First-principles data

Q: What does r2SCAN meta-GGA give for MoP in Cmcm, no. 63 (in the unit cell of CrP) (remark: without LO-TO splitting)?
A: The ω$_{max}$(Γ) is 605 cm⁻¹.
Experimentally, unstrained MoP (P-6m2) has a highest zone-centre phonon of 409 cm⁻¹ (single crystal, Raman at room temperature).

Q: What does r2SCAN meta-GGA give for Ti$_2$Ba$_3$S$_6$ in I4/mmm, no. 139 (biaxially strained by -0.5% in the (001) plane) (remark: doubtful)?
A: The V/N is 25.7 Å³/atom.

Task: estimate the r2SCAN meta-GGA result for In3GaSeS3 in Pm.
Answer: calculated band gap E$_g$ 1.84 eV

Q: What does PET-OMat-S (machine-learned potential) give for L12 Ni$_3$Pt in Pm$\bar{3}$m, no. 221 (+1.5% equibiaxial strain in (001), other strain components zero)?
A: The lowest optical phonon frequency at Γ (imaginary shown as negative) is 139.9 cm⁻¹.

Q: What does DFT (PBEsol) give for La$_2$CaSiO$_6$ in R$\bar{3}$, no. 148?
A: The lowest optical phonon frequency at Γ (imaginary shown as negative) is 85.79 cm⁻¹, the mean electronic dielectric constant ε$_∞$ is 4.730, the orientationally averaged refractive index in the long-wavelength limit is 2.175 and the Δn (n$_e$ − n$_o$) is -0.060.

Q: What does DFT-LDA give for GaNiIr$_2$ in P4/mmm, no. 123?
A: The V/N is 12.7 Å³/atom.

Q: What does HSE06 hybrid DFT give for InAgAu$_4$ in C2/m, no. 12?
A: The V/N is 18.2 Å³/atom.

Q: What does r2SCAN meta-GGA give for CaSrTe$_2$ in P4/mmm, no. 123?
A: The V/N is 35.3 Å³/atom.